DFT results

Q: What does BEEF-vdW give for B2 Co1 Mn1 (Pmc2_1)?
A: The density of states within about 0.4 eV of the Fermi level is 0.679 states/eV per atom, the spin polarisation near the Fermi level is -36.59 % and the largest spin moment on one atom is 1.842 μB.

Task: estimate the r²SCAN result for Ti substituting for V in VRh3 (Pm-3m) (25% Ti).
Answer: lattice constant a 3.785 Å, mean distance from the doped site to its 12 nearest neighbours 2.697 Å and change in volume per atom 0.904 %

Task: estimate the BEEF-vdW result for In substituting for Si in MgSiO3 post-perovskite (Cmcm) (1 in 12) (remark: doubtful: the moment doesn't fit the electron count, so bands are partly filled on this k-mesh).
Answer: net spin moment of the cell 0.687 μB and largest spin moment on one atom 0.036 μB

Q: What does r²SCAN give for a Li dopant on an Ag site (Li_Ag) (site 4 of 5) in Ag5 Al3 (R3m) (1 of 20 replaced)?
A: The substitution energy is -0.41 eV.

Task: estimate the HSE06 result for Be1 Sb2 Sn1(110) (I-42d) (t_film = 10.7 Å).
Answer: computed band gap 0.45 eV

Task: estimate the r²SCAN result for an O dopant on a N site (O_N) in Al1 La3 N1 (R-3m) (1 of 7 replaced).
Answer: substitution energy -3.08 eV

Q: What does HISS give for Co1 La2 Si1(11-20) (R3m) (t_film = 4.0 Å)?
A: The work function is 3.12 eV.

Task: estimate the rVV10 result for Re substituting for Mo in TiMo2TaS8 (P-6m2) (1 in 6).
Answer: lattice constant a 3.289 Å, lattice constant c 24.43 Å, mean distance from the doped site to its 6 nearest neighbours 2.429 Å and change in volume per atom -0.564 %

Q: What does HSE06 give for Bi1 S1 Sc3 Se4 Te1 (Cm)?
A: The computed band gap is 1.92 eV.

Q: What does r²SCAN give for an As dopant on an O site (As_O) (site 1 of 4) in Ag2 O4 Si1 Zn1 (Pc) (1 of 16 replaced)?
A: The lattice constant a is 5.761 Å, the lattice constant b is 5.384 Å, the lattice constant c is 8.587 Å, the mean distance from the doped site to its nearest neighbour is 2.354 Å and the change in volume per atom is 3.200 %.

Task: estimate the r²SCAN result for the (110) surface of Nb2Mo2CN3 (P2/m) (5.1 Å film).
Answer: work function 3.74 eV

Task: estimate the vdW-DF2 result for a neutral Ni vacancy in Pt2NiCu5 (Pbam) (32-atom cell, from the pure elements) (remark: doubtful: it includes the strain energy of another functional's geometry).
Answer: formation energy 0.03 eV

Q: What does AM05 give for a Mg dopant on a Bi site (Mg_Bi) (3-fold site) in pilsenite (Bi4Te3) (1 of 16 replaced) (remark: doubtful: it includes the strain energy of another functional's geometry)?
A: The substitution energy is 0.49 eV.

Task: estimate the LDA result for NiAs-type NbS (P63/mmc).
Answer: density of states within about 0.2 eV of the Fermi level 0.681 states/eV per atom and mean Fermi velocity 5.271 10⁵ m/s

Task: estimate the N12 result for Cs1 La1 Na1 O6 Ru1 (F-43m).
Answer: density of states within about 0.4 eV of the Fermi level 0.534 states/eV per atom and energy of mixing from Cs2LaRuO6 and Na2LaRuO6 in the Fm-3m structure 6.024 meV/atom

Q: What does r2SCAN+rVV10 give for the (10-10) surface of MgSc2N (P63/mmc) (11.1 Å film)?
A: The density of states within about 0.2 eV of the Fermi level is 0.828 states/eV per atom.

Task: estimate the SCAN+rVV10 result for a neutral In-on-Y antisite (In_Y) in Ge1 In1 S4 Y1 (P2_1) (28-atom supercell, referenced to the pure elements) (remark: doubtful: it includes the strain energy of another functional's geometry).
Answer: formation energy 4.72 eV

Task: estimate the PBEsol result for Ag1 Au1 Sb1(110) (F-43m) (t_film = 18.2 Å).
Answer: surface energy 0.61 J/m²

Q: What does r²SCAN give for a neutral Cd vacancy (site 3 of 3) in Pb4Cd3S5Te2 (P1) (28-atom cell, from the pure elements) (remark: doubtful: it includes the strain energy of another functional's geometry)?
A: The formation energy is 2.13 eV.

Q: What does PBEsol give for a neutral Ni-on-Cu antisite (Ni_Cu) in Co4 Cu3 Ni1 (R-3m) (32-atom supercell)?
A: The density of states within about 0.4 eV of the Fermi level is 1.109 states/eV per atom, the spin polarisation near the Fermi level is -66.53 %, the net spin moment of the cell is 27.94 μB and the largest spin moment on one atom is 1.639 μB.

Q: What does AM05 give for a Ge dopant on an Al site (Ge_Al) in cubic double perovskite strontium aluminum niobate (1 of 4 replaced) (remark: doubtful: it includes the strain energy of another functional's geometry)?
A: The substitution energy is 5.51 eV.

Task: estimate the PET-OMAD-S (machine-learned potential) result for β-boron trioxide.
Answer: volume 7.5 Å³ per atom
Experiment gives B2O3 (P3121) a volume of 9.05 Å³/atom (diffraction).

Task: estimate the r²SCAN result for a neutral N interstitial in Sc2GaAlN4 (I-4) (32-atom cell).
Answer: net spin moment of the cell 1 μB and largest spin moment on one atom 0.180 μB

Q: What does PBEsol give for Ga1 Se4 Y5 (I4/m)?
A: The volume is 23.5 Å³ per atom.

Task: estimate the HISS result for Hf1 Si1 Ta1(100) (P4/nmm) (t_film = 9.5 Å).
Answer: work function 4.34 eV

Task: estimate the DD-PBE0 result for a neutral Cd-on-Ni antisite (Cd_Ni) in Cd1 F6 Ni1 Rb2 (Fm-3m) (40-atom supercell) (remark: not the ground state).
Answer: computed widest gap near the Fermi level 7.547 eV, computed gap between filled and empty levels 7.547 eV, net spin moment of the cell 6 μB and largest spin moment on one atom 1.827 μB

Task: estimate the r2SCAN+SOC result for a Ga dopant on a Si site (Ga_Si) in ordered Si0.5Ge0.5 (Pmmn) (1 of 16 replaced) (remark: doubtful: it includes the strain energy of another functional's geometry).
Answer: substitution energy 0.27 eV

Q: What does OFR2 give for Ba1 Ni2 Si1 (P6_3/mmc)?
A: The density of states within about 0.2 eV of the Fermi level is 0.743 states/eV per atom.

Task: estimate the PBEsol result for Bi1 Ca2 Pd2(100) (C2/c) (t_film = 9.7 Å).
Answer: ionization energy 2.91 eV

Q: What does optB86b-vdW give for a neutral O vacancy (site 3 of 4) in BaThP2O8 (C2/c) (48-atom cell, from the pure elements) (remark: doubtful: it includes the strain energy of another functional's geometry)?
A: The formation energy is 4.88 eV.

Q: What does r²SCAN give for Co4 Fe4 Ni5(100) (I4/m) (t_film = 8.9 Å)?
A: The surface energy is 2.61 J/m².

Q: What does r2SCAN+SOC give for Ti7BiGa4N4 (Cm) (close pair)?
A: The density of states within about 0.4 eV of the Fermi level is 0.446 states/eV per atom and the interaction energy of the pair (negative for attraction) is -3.416 eV.